Simulation summary

InGaPAs in R3m
functional: PBE0@PBE
calculated minimum direct band gap: 1.357 eV

half-Heusler TiNiSn in F-43m
functional: GW (G0W0@PBEsol)
calculated minimum direct band gap: 1.645 eV

wurtzite cadmium monosulfide, under biaxial strain of +1% in the (0001) plane
functional: GGA-PBEsol
calculated minimum direct band gap: 1.082 eV
observed: unstrained CdS (P63mc): band gap 2.4 eV (bulk)

ordered ScTa0.5Nb0.5O4 in #3, +1.2% strain applied along the [100] axis
functional: HSE
calculated minimum direct band gap: 5.243 eV

CdZn2S2Se in #156
functional: HSE06@PBE
calculated minimum direct band gap: 1.629 eV

HfSiO4 (hafnium(IV) silicate) in #115
functional: GGA-PBE
calculated minimum direct band gap: 2.407 eV

zinc-blende AlP in F-43m, +1.6% biaxial strain in the (001) plane
functional: r²SCAN
calculated minimum direct band gap: 3.687 eV
observed: unstrained AlP (zincblende, F-43m): smallest direct gap 3.62 eV (300 K, excitonic gap, photoluminescence)

Cd2SiO4 (cadmium orthosilicate) in #55, with the lattice vectors of Zn2SiO4
functional: GGA-PBEsol
calculated minimum direct band gap: 2.098 eV

ZnSnO2 in Pmm2
functional: PBE0@PBE
calculated minimum direct band gap: 2.698 eV

ordered Mg0.75Zn0.25O in #65
functional: DFT-LDA
calculated minimum direct band gap: 3.208 eV

ScGeBiTe4, 2D slab
functional: HSE
calculated minimum direct band gap: 1.280 eV

YScAlN3 in #44
functional: r²SCAN0
calculated minimum direct band gap: 3.326 eV

Li6ZnO4 in #137, under biaxial strain of +0.5% in the (001) plane
functional: HSE06@PBE
calculated minimum direct band gap: 5.261 eV

Ga5AlP6 in #8
functional: GGA-PBE
calculated minimum direct band gap: 1.636 eV

MgCd2S2Se in #156
functional: GGA-PBEsol
calculated minimum direct band gap: 1.018 eV

HfZrTi2O8 in C222, +4.5% biaxial strain in the (001) plane, other dimensions held
functional: GGA-PBE
calculated minimum direct band gap: 2.107 eV

ordered In0.5Sc0.5N in #156, +1% strain applied along the [1-100] axis
functional: rev-vdW-DF2
calculated minimum direct band gap: 1.302 eV

AsSbSeTe2 in #160
functional: vdW-DF-C09
calculated minimum direct band gap: 0.245 eV

ordered Hf0.25Zr0.5Ti0.25O2 in #82
functional: SCAN
calculated minimum direct band gap: 3.966 eV

cubic sodium monosulfide
functional: GW (G0W0@PBE)
calculated minimum direct band gap: 4.168 eV

ordered Na0.5Cs0.5Cl0.5I0.5 in #123
functional: HSE
calculated minimum direct band gap: 4.467 eV

TiSnS4, 2D slab
functional: WC
remark: doubtful: the gap is so narrow that the bands may be crossed or inverted
calculated minimum direct band gap: 0.660 eV

InPO3 in R3m, -1.5% uniaxial strain along [11-20]
functional: DFT-LDA
calculated minimum direct band gap: 1.106 eV

YSc2In3N6 in #12, ε_biax = +1.5% in the (010) plane, all other strains zero
functional: HSE03
calculated minimum direct band gap: 2.821 eV

zinc blende Si0.5Ge0.5 in #216
functional: GW (G0W0@PBEsol)
calculated minimum direct band gap: 2.418 eV

Si2TiO6 in #139
functional: r²SCAN
calculated minimum direct band gap: 0.580 eV

cubic lanthanum aluminium oxide in #221, +1.6% strain applied along the [111] axis
functional: HSE06@PBE
calculated minimum direct band gap: 5.269 eV
observed: unstrained LaAlO3 (R-3c): band gap 5.6 eV (single crystal, optical measurement)

MgZnSe2 in R3m, at 6 GPa
functional: PBEsol+D3(BJ)
calculated minimum direct band gap: 2.001 eV

ordered Zr0.5Ti0.5S3, 2D slab
functional: HSE
calculated minimum direct band gap: 1.518 eV

HfZr3Se8 in P-4m2, at 2 GPa
functional: GGA-PBE
calculated minimum direct band gap: 0.301 eV

galena (PbS) in Fm-3m, started as R3m
functional: GW (G0W0@PBE)
calculated minimum direct band gap: 0.621 eV
observed: smallest direct gap 0.41 eV (rocksalt, 300 K)

ordered NaAgSe0.25S0.25Te0.5 in #107, under biaxial strain of +1.2% in the (001) plane
functional: HSE06@PBE
calculated minimum direct band gap: 0.942 eV